Calculated properties

crystal & space group & system & functional & remark & magnetization M [μ_B/atom] & experiment \\
\hline
Hf$_6$Nb$_2$VIn$_3$ & Cmmm & - & optPBE-vdW & - & 0.12 & - \\
CsOsF$_6$ (caesium hexafluoroosmate(V)) & R-3m & - & HSE12s & - & 0.38 & - \\
CrFeCoSn & F-43m & - & MGGAC & doubtful: the cells may be in different spin or electronic states, so their differences needn't come from the stated change & 1.40 & - \\
Ti$_3$RuAg$_4$ & P4/mmm & constrained to the Ti$_3$RuPd$_4$ lattice & LDA (VWN) & - & 0.04 & - \\
YbLuCo$_4$ & I-4m2 & - & hybrid DFT (HSE06) & - & 0.87 & - \\
Sr2Mn3As2O2 & I-4m2 & - & DFT (PBEsol) & - & 0.47 & - \\
CoNiTe$_2$O$_2$ & P4mm & (001) in-plane biaxial strain of -1.2% & DFT (r2SCAN) & - & 0.50 & - \\
FeCd$_2$Ag & P4/mmm & (001) in-plane biaxial strain of +1% & hybrid DFT (HSE06) & - & 0.78 & - \\
ilmenite nickel titanium oxide & R-3 & +1.5% [1-100] uniaxial strain & hybrid DFT (HSE06) & not the ground state & 0.40 & unstrained NiTiO3 (R-3): saturation moment per atom 0.446 μB (in a saturating field, 1.5 K, pulsed-field magnetisation) \\
Pd$_7$Ni & Fm-3m & - & vdW-DF-C09 & doubtful: the run may have ended in a false, metastable or unconverged electronic or spin state & 0.00 & - \\
CoPd5 & P-62m & - & HSEsol & - & 0.67 & - \\
Fe$_6$ZnGe & P4/mmm & (001) in-plane biaxial strain of +1.6% & AM05 & - & 1.76 & - \\
CoPdAu2In & P3m1 & - & hybrid DFT (HSE06) & not the ground state & 0.43 & - \\
CoBi$_2$O$_6$ & P-31m & - & EV93 & - & 0.34 & - \\
PdV & Pm-3m & - & hybrid DFT (HSE06) & - & 1.48 & - \\
SrCo$_2$As$_2$ & I4/mmm & - & r2SCAN+rVV10 & - & 0.29 & - \\
TiWS$_2$Te$_2$ & P-6m2 & ε = +2% along [11-20], all other strain components zero & DFT (r2SCAN) & doubtful: the cells may be in different spin or electronic states, so their differences needn't come from the stated change & 0.00 & - \\
Cu$_3$AlNi$_2$ & P3m1 & - & PBEsol+SOC & doubtful & 0.05 & - \\
PtCo3 & Pm-3m & - & WC & - & 1.39 & - \\
MnIr$_8$ & I4/mmm & - & HSEsol & - & 0.09 & - \\
CaNi$_4$O$_8$ & R-3m & (0001) in-plane biaxial strain of +0.5% & hybrid DFT (HSE06) & - & 0.15 & - \\
GdOBr & P4/nmm & - & DFT (r2SCAN) & - & 2.33 & - \\
Cs$_2$KRuH$_6$ & Fm-3m & - & r2SCAN+rVV10 & - & 0.10 & - \\
MnSnNi10 & C2/m & - & HSEsol & - & 0.93 & - \\
CoFBr & P2$_1$/m & - & rVV10 & - & 1.00 & - \\
SrNiMn$_2$ & R3m & - & hybrid DFT (HSE06) & not the ground state & 2.33 & - \\
FeNiCu$_2$ & I-4m2 & - & LAK & - & 0.99 & - \\
Co$_5$Pd & P-3m1 & - & PBEsol+SOC & - & 1.45 & - \\
LaPdMnGe$_2$ & I-4m2 & 5 GPa & DFT (r2SCAN) & - & 0.82 & - \\
NdTeSe$_2$O & P4/nmm & - & hybrid DFT (HSE06) & - & 0.61 & - \\
SnFe$_3$Ge$_2$ & P6/mmm & ε = -1.5% along [11-20], all other strain components zero & rev-vdW-DF2 & - & 0.65 & - \\
Fe$_9$Al$_2$Zn & P-3m1 & - & r2SCAN+rVV10 & - & 1.84 & - \\